## SrMg2Sb2 (P-3m1, no. 164)
SCAN results
electron effective mass m*: 0.31 mₑ

## K2TaNbO6 (P4/mmm), +2% biaxial strain in the (001) plane
PBEsol results
frequency of the lowest Γ-point optical mode (negative values denote imaginary frequencies): -268.8 cm-1
orientationally averaged electronic relative permittivity εr,∞: 6.130
direction-averaged n(0): 2.476
measured: KTa0.5Nb0.5O3 (alloy): refractive index 2.275 (film, at 488 nm)

## In2AsSb (P4mm, no. 99), started as P4mm
TPSS results
computed electronic band gap: 0.0 eV
measured: InAs0.50Sb0.50 (alloy, zinc blende, F-43m): band gap 0.11 eV (film, 5 K, magneto-infrared transmission)

## HfZrTi2S8 (C2/m, no. 12)
r2SCAN results
cell volume per atom: 22 Å³ per atom

## MnCo3 (P4/mmm, no. 123), +1% biaxial strain in the (001) plane
PBE results
cell volume per atom: 12 Å³ per atom

## InAs (P63/mmc, no. 194), at 4 GPa
PBEsol results
density of states at the Fermi energy: 0.373 states/eV per atom
mean carrier speed at the Fermi energy: 8.218 10⁵ m/s

## AlCu (P4/mmm, no. 123), +2% biaxial strain in the (110) plane
PBE results
remark: without LO-TO splitting
highest-frequency Γ mode without LO–TO splitting: 234 cm-1

## Ca3AsSb (Pmm2, no. 25), +2% biaxial strain in the (001) plane
LAK results
cell volume per atom: 38 Å³ per atom

## Tl2Ga2SeTe3 (Pma2, no. 28)
PBE results
hole eff. mass (directional harmonic avg.): 0.581 mₑ
ΔE relative to the Fmm2 configuration: 0.809 meV atom⁻¹

## SnGeSi2O8 (Pm, no. 6)
HSE06@PBE results
computed electronic band gap: 4.2 eV

## NaCdHBr2 (Pmmm, no. 47)
MACE-MPA-0 (machine-learned potential) results
frequency of the lowest Γ-point optical mode (negative values denote imaginary frequencies): 36.68 cm-1

## rock-salt NaF (Fm-3m, no. 225), +3% shear strain between [001] and [110]
PBE+D3 results
energy relative to the unstrained structure: 0.844 meV atom⁻¹
shearing stress: 0.733 GPa

## ZnSnN2 (R3m, no. 160)
PBEsol results
density: 6.546 g/cm3
mean nearest-neighbour distance: 2.035 angstrom
lattice parameter a: 3.376 angstrom
length of lattice vector c: 16.35 angstrom
mean Sn-site bond distance (CN = 4): 2.087 angstrom

## WMoO6 (Fm-3m, no. 225), +3% biaxial strain in the (001) plane
PBEsol results
energy relative to the unstrained structure: 39.31 meV atom⁻¹
average in-plane stress (σxx + σyy)/2 (tensile > 0): 15.33 GPa

## TaNb3N4 (Pmm2), -2% biaxial strain in the (001) plane
PET-OMAD-S (machine-learned potential) results
energy relative to the unstrained structure: 14.79 meV atom⁻¹
average in-plane stress (σxx + σyy)/2 (tensile > 0): -11.59 GPa

## TiNbS4 (R-3m, no. 166)
r2SCAN results
near-Fermi-level density of states (DOS, window half-width ≈ 0.2 eV): 0.549 states/eV per atom